DFT results

- NiFeMnO4 (space group #74): DFT-PBE total magnetic moment per atom 0.14 μB/atom
- ordered In0.5Ga0.5As (space group #156): hybrid DFT (HSE06) computed VBM–CBM gap 0.28 eV; vs measured: In0.5Ga0.5As (alloy, F-43m): band gap 0.72 eV (polycrystal, 300 K, direct, n = 5e16 to 2.5e18 cm-3, photoconductivity)
- ScTaBi2Cl2 (space group P2/m): PBE+D3(BJ) near-Fermi-level density of states (DOS, window half-width ≈ 0.2 eV) 0.504 states/eV per atom
- scandium tantalate (space group #65), ε_biax = -3% in the (100) plane, all other strains zero: hybrid DFT (HSE06) computed VBM–CBM gap 4.08 eV
- TiSnPb2O6 (space group #38): DFT (r2SCAN) (remark: doubtful: it includes the strain energy of another functional's geometry) formation energy from the elements -2.13 eV per atom
- VCdCuO4 (space group #63): DFT (r2SCAN) total magnetic moment per atom 0.00 μB/atom
- Ti2LaLiO6 (space group #121): DFT-PBE cell length a 5.428 Å, c 7.814 Å, mass density 4.869 g/cm3, average nearest-neighbor distance 2.059 Å, shortest bond length from Li to its first coordination sphere 2.420 Å, distance from lithium to the furthest atom in its first coordination sphere 2.714 Å
- NiCo4Rh (space group #8), ε_biax = +3% in the (001) plane, all other strains zero: PET-OMat-S (machine-learned potential) energy difference ΔE with respect to the unstrained lattice 24.96 meV/atom, avg. in-plane stress (+ = tension) 11.00 GPa
- KTiSe2 (space group R3m): DFT-PBEsol near-Fermi-level density of states (DOS, window half-width ≈ 0.2 eV) 0.499 states/eV per atom, mean Fermi velocity ⟨v_F⟩ 2.186 10⁵ m/s, spin polarisation of the electronic states near the Fermi level 35.79 %, maximum site-projected spin moment 0.604 μ_B
- MoSnO4 (space group Cmmm): DFT-PBE V/N 12.2 Å³ per atom
- AlGa2InO6 (space group #146): DFT-PBEsol (remark: without LO-TO splitting) highest phonon wavenumber at q = 0 (without LO–TO splitting) 662 cm⁻¹
- VCuSSe (space group #25), +0.5% equibiaxial strain in (001): DFT (LDA) V/N 19.0 Å³ per atom
- GaSe, sheet: DFT-PBEsol mean 2D Young's modulus 70.99 N/m
- NiPdGeSi (space group #31): WC near-Fermi-level density of states (DOS, window half-width ≈ 0.2 eV) 0.263 states/eV per atom
- BiMgK (space group #129), sheared by +1.5% between the [100] and [001] axes: DFT-PBE (remark: without LO-TO splitting) highest phonon wavenumber at q = 0 (without LO–TO splitting) 242 cm⁻¹
- α-tungsten disilicide: DFT (r2SCAN) E − E(P6222) -72.14 meV/atom
- rhombohedral barium titanate, +1.5% equibiaxial strain in (0001): DFT-PBEsol cell length a 5.743 Å, c 6.924 Å, mass density 5.874 g/cm3, average nearest-neighbor distance 2.057 Å, shortest bond length from Ba to its first coordination sphere 2.773 Å, distance from barium to the furthest atom in its first coordination sphere 2.914 Å; vs measured: unstrained BaTiO3 (P4mm): density 5.9 g/cm³ (single crystal, given as specific gravity); unstrained BaTiO3 (R3m): a = 5.656, c = 6.953 Å (diffraction)
- neodymium hexaboride (space group #221): DFT-PBEsol elastic stiffness c44 68.06 GPa, maximum site-projected spin moment 3.124 μ_B; vs measured: C44 59 GPa (single crystal, 200 K, ultrasonic), ordered moment 1.74 μB (for Nd, roughly)
- Ir2Si (space group P63/mmc): DFT (LDA) near-Fermi-level density of states (DOS, window half-width ≈ 0.2 eV) 0.473 states/eV per atom
- ZnCdGe2O6 (space group #146): SevenNet-l3i5 (machine-learned potential) (remark: without LO-TO splitting) highest phonon wavenumber at q = 0 (without LO–TO splitting) 648 cm⁻¹
- Hg2SSe (space group Cm): PET-OMAD-S (machine-learned potential) wavenumber of the lowest-lying optical phonon at the Brillouin zone centre (negative if imaginary) 15.45 cm⁻¹
- magnesium germanium nitride (space group #166), -1% equibiaxial strain in (0001): vdW-DF-C09 energy difference ΔE with respect to the unstrained lattice 3.228 meV/atom, avg. in-plane stress (+ = tension) -5.395 GPa
- ThC12 (space group Fm-3m): AM05 formation energy from the elements 1.77 eV per atom
- Bi2S3 (space group R-3m), +2% uniaxial strain along [11-20]: CHGNet 0.3.0+D3(BJ) (machine-learned potential) energy difference ΔE with respect to the unstrained lattice 0.182 meV/atom, longitudinal stress in uniaxial tension (+) or compression (−) 0.123 GPa